DFT results

ordered Si0.5Ge0.5S2 [I-4] (SL with (m, n) = (1, 1)) was studied in GGA-PBEsol, where its mean electron effective mass equals 0.79 m_e. IrNi3 [Imm2] was studied in HSE12s, where its calculated band gap equals 0.00 eV. Within HSE06, AlScFe6N [P4/mmm] (SL with (m, n) = (2, 2)) is found to have a calculated band gap of 0.00 eV. Within HSE06+D3, an atomically thin sheet of ZnPbSeTe (bilayer, 180° twist, Se on top of Te) is found to have a lattice constant a of 4.261 Å, a mean distance to the nearest neighbour of 2.682 Å, a height between the outermost atoms of 13.95 Å and a spacing of the two layers' centres of 8.962 Å. Within r²SCAN, AuCsSeS [P2/m] (SL with (m, n) = (4, 4)) (remark: doubtful) is found to have a hole mass (harmonic mean over directions) of 1.337 m_e. Within PET-OMat-S (machine-learned potential), MnP-type IrSi [Pnma] is found to have a formation energy of -0.69 eV/atom. When it is measured, the formation enthalpy is -133.89 kJ/mol. Within r²SCAN, TmNaS2 [R-3m] is found to have a volume of 22.0 Å³/atom. Experiment gives it a volume of 21.88 Å³/atom (293 K, diffraction). Within r2SCAN+rVV10, GaCr4 [I4/m] (remark: doubtful: it includes the strain energy of another functional's geometry) is found to have a formation energy of 0.17 eV/atom. Within HSE06, NiPdFe3Mn [Pm] is found to have a net magnetic moment of 2.32 μB/atom. PtNiYbAs2 [Cmme] (SL with (m, n) = (1, 1)) was studied in r²SCAN, where its density equals 10.91 g/cm³, its mean distance to the nearest neighbour equals 2.557 Å, its lattice constant a equals 5.555 Å, its lattice constant b equals 6.332 Å, its lattice constant c equals 9.981 Å and its mean distance from Ni to its 4 nearest neighbours equals 2.355 Å. ordered Hf0.5Ti0.5Fe2Al [P4/mmm] (SL with (m, n) = (1, 1)) was studied in TASK (remark: doubtful), where its net magnetic moment equals 0.91 μB/atom. ZnGa2S4 [P-42m] was studied in HSE06, where its density equals 3.774 g/cm³, its lattice constant a equals 5.196 Å, its lattice constant c equals 5.428 Å and its mean distance from S to its 3 nearest neighbours equals 2.312 Å. Experiment gives ZnGa2S4 (defect chalcopyrite (uncertain)) a density of 3.8 g/cm³. Heusler Co2FeGe was studied in LDA, where its density of states within about 0.4 eV of the Fermi level equals 1.049 states/eV per atom, its spin polarisation near the Fermi level equals -64.37 % and its largest spin moment on one atom equals 2.891 μB. Within r²SCAN, ZnAuAgGeTe4 [P2] (SL with (m, n) = (2, 2)) is found to have a volume of 30.2 Å³/atom. InAlAg2La [I4mm] (SL with (m, n) = (3, 3)) was studied in LAK, where its density of states within about 0.4 eV of the Fermi level equals 0.569 states/eV per atom. Cu5In [P-62m] was studied in r²SCAN, where its density equals 9.162 g/cm³, its mean distance to the nearest neighbour equals 2.585 Å, its lattice constant a equals 4.597 Å, its lattice constant c equals 4.284 Å and its mean distance from In to its 12 nearest neighbours equals 2.681 Å. PtTaSe4 [P-3m1] (SL with (m, n) = (1, 1)) was studied in BEEF-vdW (remark: doubtful: it relaxed to a cell whose proportions differ from the given one's by over 8%), where its volume equals 25.0 Å³/atom. Within TASK, ordered FeCo2Al0.5Ga0.5 [P4/nmm] (SL with (m, n) = (2, 2)) is found to have a net magnetic moment of 1.34 μB/atom. Ru (ruthenium) was studied in LDA, where its density of states within about 0.4 eV of the Fermi level equals 0.821 states/eV per atom. Within BLYP, RuCoFeGe [R-3m] (SL with (m, n) = (2, 2)) is found to have a density of states within about 0.4 eV of the Fermi level of 0.927 states/eV per atom, a spin polarisation near the Fermi level of -40.72 % and a largest spin moment on one atom of 2.852 μB. Within WC, CuYMgAsP [P3m1] (SL with (m, n) = (2, 2)) (remark: doubtful: it includes the strain energy of another functional's geometry) is found to have a formation energy of -0.89 eV/atom. NbHfMgC [P2/m] (SL with (m, n) = (1, 1)) was studied in PET-MAD-S 1.6 (machine-learned potential), where its shear modulus (Hill average) equals 60.56 GPa, its Young's modulus (Hill average) equals 151.9 GPa, its Poisson's ratio (Hill average) equals 0.254, its longitudinal speed of sound in a polycrystal equals 4.926 km/s, its transverse speed of sound in a polycrystal equals 2.827 km/s and its elastic Debye temperature equals 364.6 K. Within PET-OMAD-S (machine-learned potential), HgHf2N [P63/mmc] is found to have a volume of 16.1 Å³/atom. RuScHf [Pmmm] (SL with (m, n) = (1, 1)) was studied in GGA-PBEsol, where its formation energy equals -0.43 eV/atom.